A two-dimensional structure of BN in P-6m2 (layer count 3) was studied in rev-vdW-DF2, where its calculated band gap equals 4.41 eV. Experimentally, BN (P-6m2) has an optical gap of 6.1 eV (film, 1 layer, 10 K, deep-UV reflectance and photoluminescence).

The (100) surface of AsPRu in Pmn21 (t_film = 5.8 Å) was studied in LDA, where its calculated band gap equals 0.00 eV. In experiments on bulk AsPRu (phase not stated), the optical gap is 0.8 eV (298 K, approximate, sintered powder, diffuse reflectance).